FePt5 (C2/m), +2% isotropic strain within the (100) plane by PBEsol → unit-cell parameter a 11.71 Å, b lattice parameter 2.790 Å, c-axis lattice parameter 5.588 Å, density ρ 19.33 g/cm3, average nearest-neighbour interatomic distance 2.686 Å, d_min(Fe–first shell) 2.672 Å
C10H2CuF12O4 (P-1) by r2SCAN+D3(BJ) → total magnetic moment per atom 0.03 μB/atom
KFeO6I (P312), under 5 GPa pressure by rMGGAC → max. atomic spin moment m_s 1.788 μ_B, median photon energy of the optical transitions 5.743 eV
LiSr2AgP2 (Pmmn) by PBEsol → energy relative to the P-6m2 ordering -0.438 meV per atom
MgHgMn2Te4 (R3m) by HSE06 (remark: not the ground state) → volume per atom 33.7 A^3/atom
C7Br9N (Fdd2) by rVV10 → heat of formation 0.04 eV/atom
Ba2BiTaO6 (R-3) by HSE06+BSE → reflectance at 589 nm 17.73 %, n(589 nm) 2.455
Sr4Rh3P (Pmm2) by PBEsol+DMFT → computed E_g 0.00 eV
ordered In0.8Al0.2P0.4Sb0.6 (C2), +5.4% [001]/[010] shear strain by PET-OMAD-S (machine-learned potential) → elastic strain energy 8.408 meV per atom, shear stress 1.686 GPa
Mg6CdAl (P4/mmm) by PBEsol → compression modulus 45 GPa
Fe2Pd2Ni3 (C2/m), -0.8% isotropic strain within the (001) plane by PET-OMat-S (machine-learned potential) → volume per atom 11.9 A^3/atom
ordered Ta0.25Nb0.75As0.25P0.75 (Cm), -1.5% isotropic strain within the (001) plane by PET-MAD-S 1.6 (machine-learned potential) → volume per atom 16.0 A^3/atom
ordered K0.5Na0.5SrCl3 (R3), +0.75% axial strain in the [11-20] direction by r2SCAN → volume per atom 31.1 A^3/atom
Mg2Cu3ZnS6 (P2/m) by BLYP → density of electronic states g(E) within roughly 0.4 eV on either side of the Fermi level 0.361 states/eV per atom
Tl2NbBr2I4 (I4/mmm) by vdW-DF3-opt2 → volume per atom 34.7 A^3/atom
ZnSiO3 ilmenite by WC → compression modulus 209 GPa [measured: bulk modulus 216 GPa (powder, static compression to 12 GPa)]